DFT results

[DFT-HSE06] AuNi₄Sc (F4̄3m, cubic), +3.6% uniaxial strain along [111] (remark: without LO-TO splitting): highest Γ-point phonon frequency = 351 1/cm
[DFT-r2SCAN] CSi₅ (P3m1, trigonal), +1.6% biaxial strain in the (0001) plane (remark: without LO-TO splitting): highest Γ-point phonon frequency = 735 1/cm
[DFT-r2SCAN] Pd₃Si₃Ti₂Zr (P3m1, trigonal) (remark: without LO-TO splitting): highest Γ-point phonon frequency = 318 1/cm
[MACE-MPA-0 (machine-learned potential)] ScZrSnN (P63mc) (remark: without LO-TO splitting): highest Γ-point phonon frequency = 428 1/cm
[SevenNet-0 (machine-learned potential)] Cu₅Si (Cmmm, orthorhombic) (remark: without LO-TO splitting): highest Γ-point phonon frequency = 253 1/cm
[DFT-PBEsol] AuNi₃Sn₂ (P3̄m1, trigonal) (remark: without LO-TO splitting): highest Γ-point phonon frequency = 221 1/cm
[HSEsol] MoSi2 (Cmcm) (remark: without LO-TO splitting): highest Γ-point phonon frequency = 383 1/cm; vs experimental value: MoSi2 (I4/mmm): highest zone-centre phonon = 440 cm⁻¹ (Raman scattering)
[DFT-PBEsol] C₄Si₃Ti (R3m, rhombohedral) (remark: without LO-TO splitting): highest Γ-point phonon frequency = 853 1/cm
[DFT-HSE06] AlBeGaSe₄ (I4̄, tetragonal), +1.6% biaxial strain in the (001) plane, other dimensions held (remark: without LO-TO splitting): highest Γ-point phonon frequency = 479 1/cm
[PET-OMat-S (machine-learned potential)] Y3AgAl3Si2 (P-62m) (remark: without LO-TO splitting): highest Γ-point phonon frequency = 285 1/cm
[DFT-PBEsol] AlCdN₃Si (P2₁, monoclinic), +3% biaxial strain in the (100) plane, other dimensions held (remark: without LO-TO splitting): highest Γ-point phonon frequency = 830 1/cm
[DFT-HSE06] I₂KTl (R3m, rhombohedral), +4.5% uniaxial strain along [11-20], other dimensions held (remark: without LO-TO splitting): highest Γ-point phonon frequency = 95 1/cm
[DFT-HSE06] Au₃Cu₅ (Cmmm, orthorhombic) (remark: without LO-TO splitting): highest Γ-point phonon frequency = 195 1/cm
[DFT-r2SCAN] Cu₃Mg₃S₄Te₂ (P3m1, trigonal), at 1 GPa (remark: without LO-TO splitting): highest Γ-point phonon frequency = 408 1/cm
[SevenNet-0 (machine-learned potential)] Ba₃CaN₂O (P4/mmm, tetragonal) (remark: without LO-TO splitting): highest Γ-point phonon frequency = 418 1/cm
[DFT-PBEsol] Al₃Ru₂Ta (P4mm, tetragonal) (remark: without LO-TO splitting): highest Γ-point phonon frequency = 423 1/cm
[DFT-PBEsol] Ba₃GeO₅ (P4̄3m, cubic) (remark: without LO-TO splitting): highest Γ-point phonon frequency = 718 1/cm
[DFT-r2SCAN] Ca2Cu2PAs (P-6m2), -1.6% uniaxial strain along [1-100] (remark: without LO-TO splitting): highest Γ-point phonon frequency = 287 1/cm
[DFT-HSE06] Cr₄NbZr (F4̄3m, cubic) (remark: without LO-TO splitting): highest Γ-point phonon frequency = 383 1/cm
[DFT-HSE06] NiO₃Sn (R3̄, rhombohedral) (remark: without LO-TO splitting): highest Γ-point phonon frequency = 648 1/cm
[MACE-MPA-0 (machine-learned potential)] Br₄InNa₂Tl (P2/m, monoclinic), +3% uniaxial strain along [100], other dimensions held (remark: without LO-TO splitting): highest Γ-point phonon frequency = 137 1/cm
[optB88-vdW] CsCl-type AlRu, +4.5% shear strain between [001] and [110] (remark: without LO-TO splitting): highest Γ-point phonon frequency = 327 1/cm
[MACE-MPA-0 (machine-learned potential)] BaK₂O₇Ta₂ (I4/mmm, tetragonal) (remark: without LO-TO splitting): highest Γ-point phonon frequency = 800 1/cm
[DFT-r2SCAN] B₃N₂P (I4̄m2, tetragonal), at 6 GPa (remark: without LO-TO splitting): highest Γ-point phonon frequency = 1071 1/cm
[DFT-PBEsol] Cu₂NiO₄Si (P2/m, monoclinic), +0.8% uniaxial strain along [001] (remark: without LO-TO splitting): highest Γ-point phonon frequency = 761 1/cm
[DFT-HSE06] GeSi (P6₃mc, hexagonal) (remark: without LO-TO splitting): highest Γ-point phonon frequency = 422 1/cm; vs experimental value: Si0.5Ge0.5 (diamond-type random alloy, Fd-3m): highest zone-centre phonon = 490 cm⁻¹ (film, 300 K, Raman scattering)
[SevenNet-0 (machine-learned potential)] InGa2AlN2As2 (Cm) (remark: doubtful: it relaxed to a cell whose proportions differ from the given one's by over 8%; without LO-TO splitting): highest Γ-point phonon frequency = 578 1/cm
[r2SCAN+D3(BJ)] S₂Sb (C2/m, monoclinic) (remark: without LO-TO splitting): highest Γ-point phonon frequency = 485 1/cm
[PET-OMAD-S (machine-learned potential)] AgCs₂H₆Rh (P3̄m1, trigonal) (remark: without LO-TO splitting): highest Γ-point phonon frequency = 1830 1/cm
[DFT-PBEsol] BiGa₂O₈P (Cmmm, orthorhombic) (remark: doubtful: differences from other cells or methods may come from unequal k-meshes, smearings or other settings; without LO-TO splitting): highest Γ-point phonon frequency = 783 1/cm
[DFT-r2SCAN] N₆Sr (Fddd, orthorhombic), at 5 GPa (remark: without LO-TO splitting): highest Γ-point phonon frequency = 2220 1/cm
[r2SCAN+D3(BJ)] Se₄Sn₃Te₂ (P3̄m1, trigonal) (remark: without LO-TO splitting): highest Γ-point phonon frequency = 243 1/cm